DFT results

Compound, Space group, expt., Functional, Pressure derivative of the highest mode frequency [cm-1/GPa], Grüneisen constant of the highest-frequency vibration, Lowest mode Grüneisen constant from 50 cm-1 upwards, Bulk modulus B [GPa]
Ca3Ga2P4, "C2/c, no. 15", -, r²SCAN, 8.2, 1.31, 0.3, 60
delafossite CuInO2, "R-3m, no. 166", -, r²SCAN, 6.2, 1.23, -0.1, 133
AlB2-type TiB2, -, bulk modulus = 247.5 GPa, r²SCAN, 4.2, 1.23, 0.92, 258
GdFeO3-type SrRuO3, -, "bulk modulus = 192 GPa (orthorhombic perovskite, powder, 300 K, high-pressure XRD equation of state)", r²SCAN, 7.9, 2.37, 0.36, 190
VOF3, P21/c, -, r2SCAN+rVV10, 2.8, 0.05, -0.13, 19
LaRh3B2, "P6/mmm, no. 191", -, r²SCAN, 6.0, 2.29, 1.0, 209
Mo5B3, "I4/mcm, no. 140", -, r²SCAN, 3.0, 1.47, 1.11, 308
dolomite-type SrSn(BO3)2, "R-3, no. 148", -, r²SCAN, 5.9, 0.52, -0.2, 110